Computed values

Within LDA, Ge3Si2C3 [Pm] (+2.4% biaxial strain in the (100) plane, other dimensions held) is found to have a density of states within about 0.2 eV of the Fermi level of 0.036 states/eV per atom. Within r2SCAN, Cd4SSe2Te [Pm] (-1% biaxial strain in the (001) plane) is found to have a lattice constant a of 7.061 Å, a lattice constant b of 4.325 Å, a lattice constant c of 7.655 Å, a density of 5.450 g/cm³, a mean distance to the nearest neighbour of 2.618 Å and a shortest distance from Se to its first shell of neighbours of 2.623 Å. Within PBEsol, Pd$_2$GeBi [Cm] (under 7.5 GPa pressure) is found to have a density of states within about 0.2 eV of the Fermi level of 0.325 states/eV per atom. MgZn5O6 [Cm] was studied in rigid-ion Morse (force field) (remark: without LO-TO splitting), where its highest zone-center phonon frequency equals 668 cm⁻¹. Ga$_3$BP$_4$ [R3m] was studied in PBEsol, where its formation energy equals -0.23 eV per atom. Dy$_2$CrBC [Pnma] was studied in PBE, where its volume equals 16.9 Å³ per atom. AlBNSb [Pmm2] (under 1.5 GPa pressure) was studied in PBE+D3(BJ), where its density of states within about 0.2 eV of the Fermi level equals 0.239 states/eV per atom. Within HSE06, a 2D sheet of GeBi$_2$STe$_3$ (remark: doubtful) is found to have an electron affinity of 4.21 eV. Within PBE, SrPbTi$_2$O$_6$ [P4/mmm] (+1.5% biaxial strain parallel to (001), zero out-of-plane strain) is found to have an energy relative to the unstrained cell of 6.431 meV/atom and a mean in-plane stress, positive in tension of 5.601 GPa. Within PBEsol, ordered Mg$_{0.5}$Hg$_{0.5}$Se [R3m] (-2% biaxial strain parallel to (10$\bar{1}$0)) is found to have a volume of 27.7 Å³ per atom. ordered In$_{0.5}$Ga$_{0.5}$N [P3m1] (+2.4% biaxial strain parallel to (0001)) was studied in PBEsol, where its strain normal to the (0001) plane equals -1.471 %. ScInN2 [P4/mmm] (+0.5% uniaxial strain along [110]) was studied in PBEsol, where its mean electron effective mass equals 0.11 electron masses. Experimentally, WO3 (P21/c) has a volume of 13.22 Å³/atom (diffraction). cubic WO$_3$ was studied in PBEsol, where its volume equals 13.8 Å³ per atom. ordered Si$_{2.25}$Ge$_{0.75}$N$_4$ [P1] (-1% biaxial strain parallel to (100)) was studied in PBE, where its longest distance from N to its first shell of neighbours equals 1.861 Å and its strain normal to the (100) plane equals 0.594 %. Within GLLB-SC, Sn$_4$Ge$_4$Te$_9$S$_3$ [P1] ([100] axis strained uniaxially by -3%) is found to have a theoretical smallest direct gap of 0.640 eV. NaZn$_2$Al$_2$ [I4/mmm] was studied in LDA, where its volume equals 18.1 Å³ per atom. LiCo$_6$N$_4$ [P$\bar{6}$m2] was studied in WC (remark: doubtful: it includes the strain energy of another functional's geometry), where its formation energy equals 0.20 eV per atom. Within r2SCAN, PbGe2C [P-6m2] is found to have a formation energy of 0.63 eV per atom. BaZnFeH$_6$ [F$\bar{4}$3m] was studied in PBEsol, where its lowest optical phonon at the zone centre (negative if imaginary) equals -241.5 cm⁻¹ and its mean electronic relative permittivity equals 8.514. In4Se3S [P3m1] was studied in HSE06, where its theoretical band gap equals 1.18 eV. Experiment gives unstrained Cu2O (Pn-3m) a band gap of 2.17 eV (0 K). Within r2SCANh, Cu$_2$O [Pn$\bar{3}$m] (+1.2% biaxial strain parallel to (111)) is found to have a theoretical band gap of 1.53 eV. Within PBEsol, WTi [P21/m] (on the lattice of WMo) is found to have a density of states within about 0.2 eV of the Fermi level of 1.183 states/eV per atom, a mean Fermi velocity of 3.419 10⁵ m/s, a Drude plasma energy (mean over directions) of 5.630 eV and a resistivity times mean free path, ρλ (mean over directions) of 6.841 10⁻¹⁶ Ω m². CoCuAl$_2$ [P4/mmm] was studied in MACE-MPA-0 (machine-learned potential), where its elastic constant C44 equals 105.6 GPa, its Poisson's ratio (Hill average) equals 0.307, its longitudinal speed of sound in a polycrystal equals 6.558 km/s, its transverse speed of sound in a polycrystal equals 3.462 km/s and its elastic Debye temperature equals 499.4 K. Experiment gives BaSrTi2O6 (alloy, Pm-3m) a smallest direct gap of 3.96 eV (film, optical transmittance). Within SCAN, BaSrTi$_2$O$_6$ [Cm] is found to have a theoretical smallest direct gap of 3.000 eV.